DFT results

formula  symmetry  system  theory  volume per atom [Å³/atom]  observed
4H-SiC  -  under 6 GPa pressure  MACE-MPA-0 (machine-learned potential)  10.3  SiC (24-layer polytype, R3m) at ambient pressure: volume = 10.37 Å³/atom (diffraction)
LiPtAgGa  F-43m  -  MACE-MPA-0 (machine-learned potential)  15.5  -
W3Co8Al  R3m  -  PET-OMat-S (machine-learned potential)  11.9  -
SiGe  R3m  -2% biaxial strain in the (11-20) plane  PBEsol  20.7  -